First-principles data

When ordered InAs0.5P0.25Sb0.25 (I-4) (under biaxial strain of +2% in the (001) plane) is calculated with sX-LDA, the volume per atom is 28.8 Å³ per atom.
We ran LMBJ on Ba4CaTe5 (I4/mmm) and found that its computed Eg is 2.20 eV.
When ScNb3Zr2 (P-62m) is calculated with SevenNet-l3i5 (machine-learned potential), the lowest Γ-point phonon frequency excluding acoustic modes (imaginary reported as negative) is 62.98 1/cm.
When Nb7Mo (P4/mmm) is calculated with DFT-LDA, the volume per atom is 16.8 Å³ per atom.
When Ag7Sn (Fm-3m) (under biaxial strain of +1% in the (111) plane) is calculated with DFT (PBEsol), the computed Eg is 0.00 eV.
We ran B3LYP on gamma-InSe (R3m) and found that its computed direct gap Eg,dir is 1.344 eV. Experiment gives it a smallest direct gap of 1.35 eV (rhombohedral).
When Mg3Zn2Se2Te3 (Imm2) is calculated with TASK, the computed direct gap Eg,dir is 3.261 eV.
We ran HSE06 hybrid DFT on ZrRh3 (R-3m) and found that its volume per atom is 15.0 Å³ per atom. In experiments on ZrRh3 (Pm-3m), the volume is 15.06 Å³/atom (diffraction).
We ran r2SCAN meta-GGA on Fr2CuAgS4 (Amm2) and found that its formation energy from the elements is -0.61 eV per atom.
When FeAu5 (Cmmm) is calculated with HSE06 hybrid DFT, the formation energy from the elements is -0.04 eV per atom.
We ran r²SCAN+SOC on NbRuMo4 (P3m1) and found that its volume per atom is 15.7 Å³ per atom.
When Heusler NbRu2Ga (Fm-3m) is calculated with r2SCAN meta-GGA, the density of states N(E) averaged over approximately EF ± 0.2 eV is 0.045 states/eV per atom.
When FrAt (Pm-3m) is calculated with r2SCAN meta-GGA, the unit-cell parameter a is 4.795 Å, the density ρ is 6.523 g/cc, the nearest-neighbor distance averaged over all atoms is 4.152 Å and the mean bond length at the Fr site for 8-fold coordination is 4.152 Å.
When AgCr2BiF8 (I422) is calculated with PBEsol+DMFT, the largest lasting magnetic moment of any d shell in the paramagnetic regime is 3.925 μB and the largest equal-time local magnetic moment of any d shell is 3.954 μB.
When TaRe3 (P4/nmm) is calculated with HSE06 hybrid DFT, the volume per atom is 15.5 Å³ per atom.
We ran SevenNet-l3i5 (machine-learned potential) on CaScPt2 (Amm2) and found that its volume per atom is 21.0 Å³ per atom.